Simulation summary

Formula & Symmetry & Case & Theory & Remark & Volume [A^3/atom] & observed \\
\hline
C$_{20}$H$_8$N$_2$S$_4$ & P2$_1$, monoclinic & P = 6 GPa & rev-vdW-DF2 & - & 10 & C20H8N2S4 (P21) at ambient pressure: volume = 12.16 Å³/atom (298 K, diffraction) \\
ZrAs$_2$O$_6$F$_2$ & P$\bar{3}$m1, trigonal & - & r²SCAN+D3(BJ) & - & 15 & - \\
VS & Pnma & - & CHGNet 0.3.0 (machine-learned potential) & - & 14 & volume = 14.11 Å³/atom (diffraction) \\
NiAl$_2$Se$_4$ & C2/m, monoclinic & - & DFT (r2SCAN) & not the ground state; doubtful & 19 & - \\
Hf$_4$Fe$_3$Pt & Pmmm, orthorhombic & spin-restricted & DFT (PBEsol) & - & 16 & - \\
Mg$_7$CuO$_8$ & R$\bar{3}$m, rhombohedral & - & DFT (r2SCAN) & - & 9 & - \\
CdZn$_5$Se$_4$Te$_2$ & P31m, trigonal & -1.6% biaxial strain parallel to (0001) & DFT (r2SCAN) & - & 25 & - \\
Pb3WO6 & Fm-3m & - & DFT (r2SCAN) & - & 16 & - \\
La4RuAg2 & C2/m & at 6 GPa & HSEsol+SOC & - & 24 & - \\
BiInO3 & Pna21 & +0.8% uniaxial strain along [010] & DFT (r2SCAN) & - & 14 & unstrained BiInO3 (Pna21): volume = 13.99 Å³/atom (diffraction) \\
SrBi2O6 & P-31m & +3% uniaxial strain along [11-20] & MACE-MPA-0+D3(BJ) (machine-learned potential) & - & 16 & unstrained SrBi2O6 (P-31m): volume = 15.77 Å³/atom (diffraction) \\
BaZnPb2 & I4/mmm & +0.5% uniaxial strain along [110] & DFT (r2SCAN) & - & 30 & - \\
CuRuAl$_{12}$ & R$\bar{3}$, rhombohedral & - & DFT (PBEsol) & - & 15 & - \\
ZnCdNbN3 & Cm & - & DFT (PBEsol) & - & 14 & - \\
WOBr$_4$ & I4, tetragonal & - & rev-vdW-DF2 & - & 26 & - \\
AlBrF & P$\bar{1}$, triclinic & - & rev-vdW-DF2 & - & 22 & - \\
Mg$_3$CdIr$_4$Rh$_4$Al$_4$ & P$\bar{4}$3m, cubic & - & DFT (r2SCAN) & - & 14 & - \\
C$_4$H$_{12}$F$_4$O$_2$S$_2$Sn$_2$ & P$\bar{1}$, triclinic & P = 4.5 GPa & r²SCAN+D3(BJ) & - & 9 & C4H12F4O2S2Sn2 (P-1) at ambient pressure: volume = 11.90 Å³/atom (100 K, diffraction) \\
MgHgSi$_2$As$_4$ & Fmm2, orthorhombic & - & DFT (PBEsol) & - & 24 & - \\
B$_2$PAs & P3m1, trigonal & - & GFN1-xTB (tight binding) & - & 13 & - \\
LuAgS$_2$ & I4$_1$md, tetragonal & P = 6 GPa & BLYP+D3 & doubtful & 19 & - \\
CoCuAl & I4mm, tetragonal & +0.75% [100] uniaxial strain & DFT (r2SCAN) & - & 12 & - \\
PtAu$_2$AgIn$_2$ & R3m, rhombohedral & P = 3 GPa & hybrid DFT (HSE06) & - & 21 & - \\
Ti$_2$Cr & I4/mmm, tetragonal & -1.5% biaxial strain parallel to (001) & DFT (PBEsol) & - & 14 & - \\